DFT results

PBE+D3(BJ) gives Al2TeSe (space group R3m, No. 160) a calculated lowest direct band-gap energy E_dir of 1.354 eV.

HSE06@PBE predicts that α-Si3N4 (space group P31c, No. 159) (-0.5% strain applied along the [0001] axis) has a calculated lowest direct band-gap energy E_dir of 6.129 eV. As measured, unstrained Si3N4 (P31c) has an optical gap of 5.6 eV (powder, diffuse reflectance edge).

PBE gives Cd2HgZnS4 (space group P3m1, No. 156) a hole conductivity effective mass (directional harmonic mean) of 0.263 m₀, a Voigt–Reuss–Hill shear modulus of 18.50 GPa, an isotropic Young's modulus in the Voigt–Reuss–Hill (VRH) scheme of 49.92 GPa, a C11 of 77.72 GPa and a C12 of 43.40 GPa.

PET-OMat-S (machine-learned potential) predicts that IrCo2Ni (space group Pmm2) has a Voigt–Reuss–Hill shear modulus of 105.6 GPa, an isotropic Young's modulus in the Voigt–Reuss–Hill (VRH) scheme of 266.8 GPa, a Poisson's ratio (Hill) of 0.263, a polycrystalline longitudinal sound velocity of 5.058 km s⁻¹, a transverse sound velocity v_t of the polycrystalline aggregate of 2.868 km s⁻¹ and an elastic Debye temperature θ_D of 415.6 K.

r2SCAN predicts that NbCd (space group Pmma, No. 51) (+1% biaxial strain parallel to (001), zero out-of-plane strain) has an average nearest-neighbor distance ⟨d_NN⟩ of 2.836 angstrom, a minimum first-shell distance around Cd of 2.882 angstrom and a maximum first-shell Cd–neighbour separation r_max of 3.169 angstrom.

PET-OMat-S (machine-learned potential) predicts that TiWTe8 (space group P422, No. 89) has a volume per atom of 29 A^3/atom.

GFN1-xTB (tight binding) predicts that Ga7N2P5 (space group R3m, No. 160) (remark: without LO-TO splitting) has a highest Γ-point phonon frequency of 450 cm^-1.

GLLB-SC gives rhombohedral GeSe (space group R3m) a calculated bandgap energy of 0.5 eV. When GeSe (orthorhombic, Pnma) is measured, the band gap is 1.16 eV.

PBE gives VTa2MoSi8 (space group P4/mmm) a density of states N(E) averaged over approximately E_F ± 0.4 eV of 0.297 states/eV per atom.

PBEsol predicts that a free-standing 2D crystal of VOCl (biaxial in-plane strain ε = -2%) has a density of states N(E) averaged over approximately E_F ± 0.2 eV of 0.934 states/eV per atom, a spin polarisation in the vicinity of the Fermi level of 100 %, a highest spin moment of any atom of 1.850 μ_B, an elastic strain energy of 8.307 meV atom⁻¹ and a mean in-plane 2D stress (positive = tensile) of -2.429 N/m.

PBE0@PBE predicts that B-Nb2O5 (space group C2/c) has a calculated lowest direct band-gap energy E_dir of 5.405 eV. As measured, Nb2O5 (orthorhombic, Pbam) has a band gap of 3.5 eV.

PBE+D3 predicts that AlB5N5P (space group Amm2, No. 38) (remark: doubtful: it includes the strain energy of another functional's geometry) has a heat of formation of -0.8 eV/atom.

PBEsol gives HgZn4S3Se2 (space group Cm, No. 8) (biaxially strained by +2% in the (0001) plane) an elastic strain energy of 6.082 meV atom⁻¹ and an average in-plane stress (σ_xx + σ_yy)/2 (tensile > 0) of 2.303 GPa.

PBE predicts that B1 CsF (biaxially strained by +3% in the (001) plane) has a volume per atom of 30 A^3/atom. When unstrained CsF (Fm-3m) is measured, the volume is 27.11 Å³/atom (diffraction).

r2SCAN predicts that SnGeSi (space group Imm2, No. 44) (+3% strain applied along the [100] axis) has an elastic strain energy of 7.347 meV atom⁻¹ and a stress along the uniaxial loading direction (positive for tension) of 3.066 GPa.

PBEsol gives Cr2Te3 (space group R-3, No. 148) (biaxially strained by +0.5% in the (11-20) plane) a density of states N(E) averaged over approximately E_F ± 0.2 eV of 0.329 states/eV per atom, a spin polarisation in the vicinity of the Fermi level of 74.45 %, a highest spin moment of any atom of 2.998 μ_B, an elastic strain energy of 0.317 meV atom⁻¹ and an average in-plane stress (σ_xx + σ_yy)/2 (tensile > 0) of 0.449 GPa. When unstrained Cr2Te3 (trigonal, Cr-deficient NiAs-type, P-31c) is measured, the ordered moment is 2.6 μB (for Cr, neutron diffraction).

PBEsol predicts that Li8PbO6 (space group R-3, No. 148) (-3% biaxial strain parallel to (11-20), zero out-of-plane strain) has a calculated bandgap energy of 2.8 eV.

PBE predicts that SnSi2O6 (space group C222, No. 21) has a calculated lowest direct band-gap energy E_dir of 3.175 eV.

HSE06@PBE gives Mg5ZnO6 (space group Cmmm, No. 65) (under 5 GPa pressure) a calculated lowest direct band-gap energy E_dir of 5.957 eV.

PBEsol gives NaSi (space group C2/c, No. 15) a hole conductivity effective mass (directional harmonic mean) of 0.599 m₀.

PBE gives LiCuFBr (space group R3m, No. 160) (remark: doubtful) a hole conductivity effective mass (directional harmonic mean) of 1.239 m₀.

r2SCAN predicts that ilmenite-type MnGeO3 (-3.6% strain applied along the [0001] axis) has a highest spin moment of any atom of 4.501 μ_B and a stress along the uniaxial loading direction (positive for tension) of -7.725 GPa. Measurements on MnGeO3 (R-3) find an ordered moment of 4.6 μB (for Mn, at 4.2 K, by neutron diffraction, on a powder).

PET-OMat-S (machine-learned potential) gives Ni3Au3Sn2 (space group R-3m, No. 166) (biaxially strained by -0.75% in the (11-20) plane) a volume per atom of 17 A^3/atom.

HSE06 predicts that Ge3In2O6 (space group I4/mmm) has a calculated bandgap energy of 1.7 eV.

MACE-MPA-0 (machine-learned potential) gives Ca4Mg7Zn (space group Amm2, No. 38) (remark: without LO-TO splitting) a highest Γ-point phonon frequency of 259 cm^-1.

PBE predicts that Nb2AsP (space group Cm, No. 8) (-2% strain applied along the [100] axis) has an elastic strain energy of 3.586 meV atom⁻¹ and a stress along the uniaxial loading direction (positive for tension) of -3.460 GPa.

RPBE predicts that LaTl2 (space group P6_3/mmc, No. 194) has a heat of formation of -0.3 eV/atom.

LDA (VWN) predicts that BiSbSe2Te (space group R3m, No. 160) (remark: doubtful: the gap is so narrow that the bands may be inverted) has a hole conductivity effective mass (directional harmonic mean) of 0.119 m₀.

PBE gives HgZnSe2 (space group P3m1, No. 156) an a-axis length of 4.222 angstrom, a cell length c of 7.003 angstrom, a ρ_calc of 6.510 g/cm^3 and an average nearest-neighbor distance ⟨d_NN⟩ of 2.546 angstrom.

PBEsol predicts that Mo3IrCuAl3 (space group P3m1) (-1% biaxial strain in the (0001) plane) has a lattice strain perpendicular to the (0001) planes of 0.676 %.

PET-OMat-S (machine-learned potential) gives NiCo3Si8 (space group Cmmm, No. 65) a volume per atom of 13 A^3/atom.

PBE predicts that CdHgSnTe4 (space group I-4, No. 82) has a conduction-band effective mass of 0.05 m₀.